ZrWSi4 (P2) by LAK (remark: doubtful: it includes the strain energy of another functional's geometry) -> ΔH_f -0.24 eV atom⁻¹
MoSSe (No. 187) by DFT (LDA) (remark: without LO-TO splitting) -> highest Γ-point phonon frequency 464 cm^-1 [experiment: MoSSe (Janus 2H-type monolayer, P3m1): highest zone-centre phonon 441 cm⁻¹ (monolayer, 298 K, Raman)]
PdIr3GeSi (No. 51), at 9 GPa by DFT-PBE -> average volume per atom 14.1 Å^3/atom
ZrP2S6 (No. 43) by revPBE -> average volume per atom 29.1 Å^3/atom
beta-titanium by rev-vdW-DF2 -> density of states within about 0.2 eV of the Fermi energy 2.201 states/eV per atom, mean Fermi speed 3.080 10⁵ m/s
W2Mo2STe7, freestanding sheet, +2.25% biaxial strain in its plane by DFT (LDA) -> density of states within about 0.2 eV of the Fermi energy 0.308 states/eV per atom
CoNi2Cu2 (R3m), -0.5% biaxial strain in the (0001) plane by MACE-MPA-0 (machine-learned potential) -> average volume per atom 11.2 Å^3/atom
CaMnBi2 (No. 129), +3.6% biaxial strain in the (100) plane by DFT-PBEsol -> density of states within about 0.2 eV of the Fermi energy 0.349 states/eV per atom, maximum site-projected spin moment 3.697 μ_B, mean in-plane normal stress in the tension-positive convention 2.042 GPa [experiment: unstrained CaMnBi2 (P4/nmm): ordered moment 3.68 μB (single crystal, for Mn, 50 K, single-crystal neutron diffraction)]